| Formula | Symmetry | System | measured | Functional | Remark | Result |
|---|---|---|---|---|---|---|
| TaIrCo2 | P4/mmm | - | - | r2SCAN+rVV10 | without LO-TO splitting | highest-frequency Γ mode without LO–TO splitting 252 1/cm |
| Ge₄S₇Se | R3m | using the Sn₄S₇Se cell parameters | - | PBE | - | ⟨d_NN⟩ 2.514 Å; avg. NN distance at the Ge site (6 neighbors) 2.546 Å |
| NbMoN₂ | P-3m1 | - | - | PET-OMAD-S (machine-learned potential) | - | volume 10 Å³ per atom |
| V₄Al₆O₁₅ | P1 | - | - | r2SCAN | - | magnetic moment 0.0 μB/atom |
| Zn₃Se₂Te | Imm2 | - | - | SevenNet-l3i5 (machine-learned potential) | - | arithmetic mean of the Voigt and Reuss shear moduli 19.68 GPa; polycrystalline Young's modulus (Hill) 52.49 GPa; ν_H 0.333; polycrystalline longitudinal sound velocity 3.880 km/s; polycrystalline shear wave velocity 1.941 km/s; Debye temperature from elastic constants 220.2 K |
| Au3Ag2Sn | C2/m | -1% biaxial strain in the (001) plane | - | PBEsol | - | N(E) within ~0.2 eV of E_F 0.223 states/eV per atom; ΔE vs. the undeformed cell 2.751 meV per atom; avg. in-plane stress (+ = tension) -2.533 GPa |
| Na₂PdH₄ | I4/mmm | - | - | PBEsol | - | calculated E_g (direct) 2.152 eV |
| Ba₂CaCl₆ | I4/mmm | - | - | PET-MAD-S 1.6 (machine-learned potential) | - | heat of formation -2.8 eV per atom |
| SrSc2TiO6 | R32 | - | - | LDA | - | electron effective mass m* 1.06 m0 |
| bcc ruthenium metal | - | - | Ru (phase not stated): density = 12.45 g/cm³ (one of several solid forms) | PBE | - | ρ_calc 11.81 g cm⁻³; ⟨d_NN⟩ 2.643 Å; cell parameter a 3.051 Å; avg. NN distance at the Ru site (8 neighbors) 2.643 Å |
| CuRu | Pm-3m | - | - | PBE | - | volume 13 Å³ per atom |
| anti-CdCl2-type caesium oxide | - | under an applied pressure of 4 GPa | Cs2O (R-3m): band gap = 2.0 eV (n-type) | HSE06@PBE | - | calculated band gap 3.2 eV |
| EuGa₄ | I4/mmm | ε_biax = +1.5% in the (001) plane | unstrained EuGa4 (I4/mmm): saturation moment per atom = 1.38 μB (single crystal, in a saturating field, saturation magnetization) | PBE | - | magnetic moment 1.4 μB/atom |
| monoclinic HfO2 | P21/c | -0.5% biaxial strain in the (100) plane | - | PBE | - | electron effective mass m* 1.48 m0 |
| Sn₂GeSi₅ | R3m | ε_biax = +2% in the (100) plane | - | GFN1-xTB (tight binding) | - | volume 25 Å³ per atom |
| HfTa₃C₂N₂ | P3m1 | ε_[0001] = -2.4%, uniaxial | - | PBE | - | volume 12 Å³ per atom |